First-principles data

Formula & Symmetry & System & Functional & Remark & Result & measured \\
\hline
RuBr$_{3}$ (ruthenium tribromide) & C2/m & - & rVV10 & without LO-TO splitting & maximum zone-center phonon frequency (no LO-TO splitting) 223 1/cm & - \\
YCuP$_{2}$ & I$\bar{4}$m2 & - & DFT-LDA & - & enthalpy of formation -0.9 eV/atom & - \\
Ti$_{2}$N$_{2}$S & P$\bar{3}$m1 & lattice parameters set to Hf$_{2}$N$_{2}$S values & GGA-PBEsol & - & electronic DOS in a window of about ±0.2 eV centered on the Fermi energy 0.116 states/eV per atom & - \\
TiAl$_{5}$ & C2/m & - & DFT-LDA & - & electronic DOS in a window of about ±0.2 eV centered on the Fermi energy 0.693 states/eV per atom & - \\
FeAu$_{7}$ & Fm$\bar{3}$m & - & r2SCAN meta-GGA & not the ground state & frequency of the lowest Γ-point optical mode (negative values denote imaginary frequencies) 34.70 1/cm & - \\
lithium iridium selenide LiIrSe2 & R-3m & - & GGA-PBEsol & - & V/N 18 Å^3/atom & - \\
Sr$_{2}$PdH$_{4}$ & I4/mmm & - & MACE-MPA-0 (machine-learned potential) & without LO-TO splitting & maximum zone-center phonon frequency (no LO-TO splitting) 1783 1/cm & - \\
VCoAs & P4/nmm & - & r2SCAN meta-GGA & - & electronic DOS in a window of about ±0.4 eV centered on the Fermi energy 1.029 states/eV per atom; highest Γ-point phonon frequency of the simulation cell 323.9 1/cm & - \\
SrAuH3 & R3m & - & r²SCAN+rVV10 & - & orientationally averaged effective hole mass (harmonic average) 0.817 mₑ & - \\
2H-carborundum & - & under +4.5% shear between [1$\bar{1}$00] and [0001] & r2SCAN meta-GGA & without LO-TO splitting & maximum zone-center phonon frequency (no LO-TO splitting) 848 1/cm & unstrained SiC (3-layer polytype, F-43m): highest zone-centre phonon = 795 cm⁻¹ (Raman) \\
B$_{5}$N$_{2}$P$_{2}$As & I$\bar{4}$m2 & under uniaxial strain of -3% in the [001] direction, other dimensions fixed & GGA-PBEsol & - & E$_{strained}$ − E$_{unstrained}$ 12.03 meV/atom; σ$_{uniaxial}$ (tensile > 0) -13.37 GPa & - \\
In$_{2}$SnF$_{4}$ & I4/mmm & - & HSE06 hybrid DFT & - & theoretical band gap E$_{g}$ 1.5 eV & - \\
Ba2YS3 & P-3m1 & - & TPSS & - & theoretical band gap E$_{g}$ 0.0 eV & - \\
Sr$_{4}$BiAs & Cmcm & - & PET-OMAD-S (machine-learned potential) & - & bulk modulus K 28 GPa & - \\
YAuIn & P$\bar{6}$2m & - & HSE06 hybrid DFT & - & V/N 23 Å^3/atom & volume = 22.24 Å³/atom (diffraction) \\
FrRb$_{2}$Ag$_{3}$P$_{2}$ & R$\bar{3}$m & - & r2SCAN meta-GGA & - & theoretical band gap E$_{g}$ 1.6 eV & - \\
LiTiPdAl & F-43m & - & PET-MAD-S 1.6+D3(BJ) (machine-learned potential) & - & enthalpy of formation -0.6 eV/atom & - \\
Mg4ZnO5 & I4/m & - & rigid-ion Morse (force field) & without LO-TO splitting & maximum zone-center phonon frequency (no LO-TO splitting) 609 1/cm & - \\
Ta$_{2}$VNi & P4/mmm & - & GGA-PBEsol & without LO-TO splitting & maximum zone-center phonon frequency (no LO-TO splitting) 271 1/cm & - \\
LaBiO2Se & P21/m & +3% uniaxial strain along [001], other dimensions held & r2SCAN meta-GGA & - & mean nearest-neighbor separation 2.498 Å; minimum distance from La to its nearest neighbors 2.422 Å; maximum first-shell La–neighbour separation r$_{max}$ 2.452 Å & - \\
CsLuScF$_{7}$ & Amm2 & - & rSCAN & - & theoretical band gap E$_{g}$ 6.0 eV & - \\
Ga3AlN3P & P3m1 & - & r2SCAN meta-GGA & - & frequency of the lowest Γ-point optical mode (negative values denote imaginary frequencies) 88.07 1/cm & - \\
Rh$_{3}$Zn & P4/mmm & - & GGA-PBEsol & - & ρ$_{ph}$(300 K) in the ab plane 9.189 μΩ·cm; phonon-limited electrical resistivity ρ$_{c}$ at 300 K 14.99 μΩ·cm; electron-phonon coupling constant λ 0.294; 300 K electron mean free path 7.492 nm & - \\
BeZn$_{2}$S$_{2}$Te & P3m1 & - & GGA-PBEsol & - & V/N 20 Å^3/atom & - \\
Ca$_{4}$GeAs & P4/mmm & - & optB88-vdW & - & V/N 29 Å^3/atom & - \\
Cu$_{5}$Ag & P$\bar{6}$m2 & - & vdW-DF & doubtful & electronic DOS in a window of about ±0.2 eV centered on the Fermi energy 0.315 states/eV per atom & - \\
WRu$_{3}$Co$_{2}$ & P$\bar{6}$m2 & - & rMS-RPBEl & - & enthalpy of formation 0.2 eV/atom & - \\
ordered CsSnBr$_{2.5}$Cl$_{0.5}$ & Pmc2$_{1}$ & - & GGA-PBEsol & - & ε$_{∞}$ (isotropic average) 4.196; long-wavelength index of refraction (isotropic average) 2.049 & - \\
ordered HfAs$_{0.5}$P$_{0.5}$ & R3m & - & GGA-PBEsol & doubtful & resistivity ρ at 300 K 36 μΩ·cm & - \\
ordered In$_{0.25}$Al$_{0.75}$N & P3m1 & +0.8% (0001) biaxial strain & r2SCAN meta-GGA & - & theoretical smallest valence-to-conduction band gap at the same k-point 1.885 eV & - \\
Ta$_{3}$Nb$_{4}$ & I4/mmm & -0.8% (001) biaxial strain & HISS+SOC & - & theoretical band gap E$_{g}$ 0.0 eV & - \\
AlTe (aluminium monotelluride) & Fm$\bar{3}$m & -1.5% strain applied along the [001] axis & HSE06 hybrid DFT & - & frequency of the lowest Γ-point optical mode (negative values denote imaginary frequencies) 117.9 1/cm & - \\